Simulation summary

At the HSE level, hexagonal Na₃Ba₃Sb₂Bi (P6̄2m) (+3.6% [112̄0]/[0001] shear strain) shows a calculated electronic band gap of 1.25 eV.

According to optB88-vdW, monoclinic SnNbTeS₂Se (Cm) has a calculated electronic band gap of 0.00 eV.

At the HSE level, orthorhombic perovskite magnesium titanate shows a calculated electronic band gap of 4.04 eV. In the lab, MgTiO3 (geikielite, R-3) shows a band gap of 3.7 eV.

At the HSE12 level, Fe2Si (P-3m1) (+0.8% uniaxial strain along [0001]) shows a calculated electronic band gap of 0.00 eV.

According to HSE, monoclinic Ni₃Ru₄Rh (P2/m) has a calculated electronic band gap of 0.00 eV.

At the BEEF-vdW level, orthorhombic Ga₃Pt₅ (Pbam) shows a calculated electronic band gap of 0.00 eV.

At the GGA-PBEsol level, monoclinic In₅P₃As₂ (C2) shows a calculated electronic band gap of 0.17 eV. Experiment gives In5P3As2 (alloy, F-43m) a band gap of 0.93 eV (film, 4 K, photoluminescence).

At the HSE level, ScPtAuCu (Pmmm) (+0.75% biaxial strain in the (001) plane) shows a calculated electronic band gap of 0.00 eV.

According to WC, orthorhombic Hg₂CdTe₃ (Cmc2₁) has a calculated electronic band gap of 0.00 eV.

At the HSE level, orthorhombic AlScCu₂Se₄ (Aem2) shows a calculated electronic band gap of 1.21 eV.

At the HSE level, trigonal Sn₃SeTe₂ (P3m1) (ordered P3m1 structure with 33% unlike-atom pairs) shows a calculated electronic band gap of 0.00 eV.

According to LDA, delafossite silver aluminate (R3̄m) ([11̄00] axis strained uniaxially by -0.8%) has a calculated electronic band gap of 1.49 eV. Measurements on unstrained AgAlO2 (R-3m) find an optical gap of 3.6 eV (powder, diffuse reflectance).

According to DD-RSH-CAM, triclinic C₁₄H₁₂N₂O₄ (P1̄) (-0.8% equibiaxial strain in (001)) has a calculated electronic band gap of 5.80 eV.

According to HSEsol+SOC, rhombohedral Lu₂TeS (R3m) has a calculated electronic band gap of 0.00 eV.

According to sX-LDA, orthorhombic ScHg₂RbTe₄ (I222) (+1.5% [010]/[100] shear strain) has a calculated electronic band gap of 1.66 eV.

At the rVV10 level, rhombohedral LaHI₂ (R3m) shows a calculated electronic band gap of 2.83 eV.

According to r2SCAN+rVV10, tetragonal dichromium boride (I4/mcm) (+1% equibiaxial strain in (001)) has a calculated electronic band gap of 0.00 eV. In experiments on unstrained Cr2B (tetragonal, I4/mcm), the band gap is 0 eV (metallic, no gap).

According to B3LYP, orthorhombic fluorine (Cmce) (under an applied pressure of 4 GPa) has a calculated electronic band gap of 6.34 eV.

According to HSE, Ba3Sc2Bi4 (C2/m) (-1.5% biaxial strain in the (100) plane) has a calculated electronic band gap of 0.75 eV.

According to HSE06@PBE, CsO3Cl (R3m) has a calculated electronic band gap of 6.87 eV.

According to r²SCAN, tetragonal Pd₄Pt₂La₂B (I4/mmm) (-1% equibiaxial strain in (001)) has a calculated electronic band gap of 0.00 eV.

At the MS-B86bl level, LaIrSbO6 (P312) (-4.5% biaxial strain in the (0001) plane) shows a calculated electronic band gap of 0.00 eV.

At the r²SCAN level, rhombohedral In₂Hf₂C (R3̄m) (+1.5% equibiaxial strain in (0001)) shows a calculated electronic band gap of 0.00 eV.

According to r2SCAN50, orthorhombic lithium uranate (Cmmm) has a calculated electronic band gap of 7.67 eV.